crystal  symmetry  system  theory  result  experimental value
K2NaAlF6  Fm-3m  +2% biaxial strain in the (110) plane  PET-OMat-S (machine-learned potential)  V/N 14.5 Å³/atom  unstrained K2NaAlF6 (Fm-3m): volume = 13.36 Å³/atom (diffraction)
ZrHfO4  P-4m2  -  DFT-PBE  electron effective mass 0.84 mₑ  -